Calculated properties

We ran r²SCAN on HfNb2C3 [P-3m1] and found that its volume is 12 Å³ per atom.
We ran HSE on SnSe (tin selenide) [R-3m] and found that its volume is 32 Å³ per atom. Measurements on SnSe (Fm-3m) find a volume of 27.27 Å³/atom (diffraction).